Computed values

When titanite-type CaSi2O5 is calculated with r2SCAN, the computed minimum vertical band gap is 6.015 eV. When lead(II) metavanadate (P-31m) is calculated with r2SCAN, the computed minimum vertical band gap is 0.770 eV. When PbV2O6 (Pnma) is measured, the band gap is 2.6 eV. When La2YScO6 (P21/c) (+1.6% biaxial strain in the (001) plane, other dimensions held) is calculated with HSE06, the computed minimum vertical band gap is 6.054 eV, the energy difference ΔE with respect to the unstrained lattice is 7.957 meV/atom and the average in-plane stress (σxx + σyy)/2 (tensile > 0) is 5.721 GPa. When C4H16B5NO11 (P1) (+0.75% biaxial strain in the (001) plane) is calculated with HSE12, the computed minimum vertical band gap is 7.692 eV. We ran TASK on P4SeO7 (P-1) and found that its computed minimum vertical band gap is 4.398 eV. When ZrP2O6H2 (P-3m1) ((0001) plane strained biaxially by -0.8%) is calculated with r2SCANh, the computed minimum vertical band gap is 6.019 eV. We ran LDA on Bi4SSeTe4 (R3m) (+2% uniaxial strain along [11-20]) and found that its computed minimum vertical band gap is 0.147 eV. When Mg2SnCdSe4 (C2/m) (cell parameters taken from Mg2SnZnSe4) is calculated with GW (G0W0 from r2SCAN), the computed minimum vertical band gap is 2.366 eV. When C6H6N2O4S (Cc) is calculated with HSE06+D3, the computed minimum vertical band gap is 3.925 eV. We ran PBEsol on Cu2CdSiS4 (I-42m) and found that its computed minimum vertical band gap is 1.028 eV. Experiment gives Cu2CdSiS4 (orthorhombic, Pmn21) a band gap of 2.45 eV. When ordered CdS0.25Se0.75 (Pmm2) is calculated with GW (G0W0 from PBE), the computed minimum vertical band gap is 1.293 eV. We ran HSE06 on MgHg5Se6 (R3) and found that its computed minimum vertical band gap is 0.427 eV.